{"compound": "bismuth niobate", "space_group": "C2/c", "method": "MACE-MPA-0 (machine-learned potential)", "volume [Å^3/atom]": 13.6, "lab value": "BiNbO4 (P-1): volume 13.55 Å³/atom (diffraction)"}
{"compound": "Cu₂Bi₂HfO₄S₂", "space_group": "Fmmm", "method": "DFT-r2SCAN", "volume [Å^3/atom]": 14.4}
{"compound": "H₃SBr", "space_group": "R3m", "method": "vdW-DF3-opt1", "remark": "doubtful: it relaxed to a cell whose proportions differ from the given one's by over 8%", "volume [Å^3/atom]": 14.6}
{"compound": "Hf₈Ni₆CuAu", "space_group": "Cm", "method": "PET-OMat-S (machine-learned potential)", "volume [Å^3/atom]": 16.8}
{"compound": "Zn₆S₅Te", "space_group": "C2", "method": "DFT-PBEsol", "volume [Å^3/atom]": 20.5}
{"compound": "VRuNi₂Si₅", "space_group": "Imm2", "method": "DFT-PBEsol", "volume [Å^3/atom]": 13.7}
{"compound": "In₂Bi₂S₂SeTe₃", "space_group": "Imm2", "method": "MACE-MPA-0 (machine-learned potential)", "volume [Å^3/atom]": 29.5}
{"compound": "Co₂PdNi₂", "space_group": "I4/mmm", "method": "MACE-MPA-0 (machine-learned potential)", "volume [Å^3/atom]": 11.9}
{"compound": "Hf₂Ru₆C", "space_group": "Fm-3m", "method": "DFT-r2SCAN", "volume [Å^3/atom]": 14.0}
{"compound": "TlIn₃Ga₄C₆", "space_group": "Pm", "method": "PET-MAD-S 1.6 (machine-learned potential)", "volume [Å^3/atom]": 15.4}
{"compound": "Pd3Au3Ag", "space_group": "P63/m", "method": "DFT-PBEsol", "volume [Å^3/atom]": 15.9}
{"compound": "TiTaMo₃", "space_group": "Fmm2", "method": "EAM (force field)", "volume [Å^3/atom]": 16.4}
{"compound": "Rb₄AuBr₂Cl", "space_group": "P2/m", "method": "DFT-PBEsol", "volume [Å^3/atom]": 39.0}
{"compound": "Sc5Ru4Au", "space_group": "P4/mmm", "method": "PET-OMat-S (machine-learned potential)", "volume [Å^3/atom]": 17.1}
{"compound": "Ba₂CN₂Br₂", "space_group": "C2/m", "method": "vdW-DF3-opt2", "volume [Å^3/atom]": 26.3}
{"compound": "WSiGe", "space_group": "P3212", "method": "PET-OMAD-S (machine-learned potential)", "volume [Å^3/atom]": 14.1}